DFT results

1. SbAs3Te6 (space group P21/m): r²SCAN+rVV10 enthalpy of formation 0.0 eV per atom
2. orthorhombic ordered TiGe0.25Si1.75 (space group I212121, no. 24): r²SCAN enthalpy of formation -0.5 eV per atom
3. tetragonal CsLiCN2 (space group P4/nmm, no. 129): r²SCAN+rVV10 enthalpy of formation -0.7 eV per atom
4. tetragonal Pt2CuAl (space group I4/mmm, no. 139): r²SCAN+rVV10 enthalpy of formation -0.7 eV per atom
5. 3R-ZrCl2 (space group R3m): r²SCAN+rVV10 enthalpy of formation -2.0 eV per atom [measured: ZrCl2 (phase not stated): formation enthalpy = -520 kJ/mol, or -1.8 eV/atom]
6. rhombohedral MgAl2GeO6 (space group R3, no. 146): r²SCAN enthalpy of formation -2.8 eV per atom
7. FeAl10Mo9O30 (space group P1): r²SCAN+U enthalpy of formation -2.6 eV per atom
8. trigonal Y5Cu4Sb3 (space group P-3m1, no. 164): r²SCAN enthalpy of formation -0.8 eV per atom
9. uvarovite (Ca3Cr2Si3O12): r²SCAN+U enthalpy of formation -3.1 eV per atom [measured: formation enthalpy = -6034.6 kJ/mol (uvarovite, 298 K)]
10. monoclinic BiV2O4 (space group Cc, no. 9): r²SCAN enthalpy of formation -2.2 eV per atom
11. Ba2CaO2I2 (space group I4/mmm): r²SCAN+rVV10 enthalpy of formation -2.7 eV per atom
12. scheelite scandium vanadate: HSE enthalpy of formation -3.0 eV per atom
13. orthorhombic MoPt2 (space group Immm, no. 71): r²SCAN enthalpy of formation -0.4 eV per atom
14. hexagonal Ni21Cd5In9Sb7 (space group P-6, no. 174): r²SCAN enthalpy of formation -0.1 eV per atom
15. monoclinic CsBeSiH5 (space group C2/m, no. 12): r²SCAN enthalpy of formation -0.2 eV per atom
16. monoclinic ordered Hg0.5Zn0.5Se0.75S0.25 (space group C2, no. 5): HSEsol enthalpy of formation -0.6 eV per atom
17. hexagonal HfMoB4 (space group P6/mmm, no. 191): r²SCAN enthalpy of formation -0.7 eV per atom
18. rhombohedral Ti2MoReRh2C3 (space group R3m, no. 160): r²SCAN enthalpy of formation -0.5 eV per atom
19. monoclinic Hf3TiGe7TcF32 (space group Cm, no. 8): r²SCAN+rVV10 enthalpy of formation -2.9 eV per atom
20. monoclinic Ca2MgV4Si8O22F2 (space group C2/m, no. 12): r²SCAN+U enthalpy of formation -3.1 eV per atom
21. tetragonal CaV4O9 (space group P4/n, no. 85): HSE enthalpy of formation -2.8 eV per atom
22. Ga2TaSbO8 (space group C2/c): r²SCAN enthalpy of formation -2.2 eV per atom
23. ThAu2InAl (space group P4/nmm): r²SCAN enthalpy of formation -0.7 eV per atom
24. orthorhombic indium titanate (space group Cmcm, no. 63): HSE enthalpy of formation -2.2 eV per atom
25. triclinic Sc3Zr6C8 (space group P1, no. 1): r²SCAN enthalpy of formation -0.9 eV per atom
26. triclinic Ti7V8BO28 (space group P1, no. 1): r²SCAN+U enthalpy of formation -2.8 eV per atom
27. monoclinic Be2GaSi2N5 (space group P21, no. 4): r²SCAN enthalpy of formation -1.2 eV per atom
28. Ba7LaZn4W4O24 (space group P-43m): r²SCAN enthalpy of formation -2.7 eV per atom
29. cubic perovskite sodium tantalate: r²SCAN enthalpy of formation -2.9 eV per atom [measured: NaTaO3 (orthorhombic perovskite, Pnma): formation enthalpy = -1378 kJ/mol (powder, 298 K, oxide melt solution calorimetry with thermochemical cycle)]
30. tetragonal Ba4Sr4Ca4H5F19 (space group P-42m, no. 111): HSE enthalpy of formation -3.3 eV per atom
31. tetragonal BaSrZnTeO6 (space group P42/nnm, no. 134): r²SCAN+rVV10 enthalpy of formation -2.3 eV per atom
32. triclinic SrSi7P10 (space group P1, no. 1): r²SCAN enthalpy of formation -0.3 eV per atom